First-principles data

Ba3SiO in Pnma by DFT-HSE06 -> calculated band gap 0.70 eV; vs observed: band gap = 0.62 eV (orthorhombic inverse perovskite, ceramic, 300 K, diffuse reflectance)
CrVO4-type AlO4P by DFT-HSE06 -> formation energy -2.69 eV/atom; vs observed: AlO4P (phase not stated): formation enthalpy = -1733.8 kJ/mol (single crystal, 298 K)
B4CScV2 in #166 by DFT-r2SCAN -> formation energy -0.77 eV/atom
As2K2S6Sn in #147 by DFT-HSE06 -> calculated least direct gap 2.29 eV
Ba5Nb8O18 in #123 by DFT-r2SCAN -> volume 13.6 Å³/atom
K3Tl5Cu12Te16 in P4/mmm by DFT-PBEsol -> net magnetic moment 0.00 μB/atom
CaI2InTe in #164 by r2SCAN+rVV10 -> density-of-states mass of the electrons 0.38 mₑ, electron mass in the lightest direction 0.17 mₑ, electron mass in the heaviest direction 12.38 mₑ, electrons' distance to the next band at their edge 0.86 eV, density-of-states mass of the holes 3.21 mₑ, hole mass in the lightest direction 2.51 mₑ
CdO6SnTe in #149 by DFT-r2SCAN -> electronic permittivity by r2SCAN 3.84